DFT results

In the lab, WMoS2Se2 (alloy, P63/mmc) shows an optical gap of 1.74 eV (nanostructure, UV-Vis absorbance). With HSE06@PBE, we obtain for a neutral Se vacancy (next to 3 W) in WMoS2Se2 (P3m1) (24-atom cell) a calculated maximum gap around the Fermi energy of 0.938 eV and a calculated occupied-unoccupied gap of 0.938 eV.

With PET-OMat-S (machine-learned potential), we obtain for Ti3CN2 (P-3m1) a formation energy from the elements of -1.50 eV per atom.

Calculations on the (100) facet of GaIn₂NSb₂ (I4̄m2) (6.1 Å film) with CHGNet 0.3.0 (machine-learned potential) (remark: doubtful: the cell's symmetry or starting geometry may have kept it from a lower structure) yield a surface energy σ of 0.18 J/m².

With DFT-r2SCAN, we obtain for a 2D form of ReMo₂VS₈ (remark: doubtful: it includes the strain energy of another functional's geometry) an enthalpy of mixing from the two-dimensional end members Mo₃ReS₈ and V₃ReS₈ of the same structure type of -73.34 meV atom⁻¹.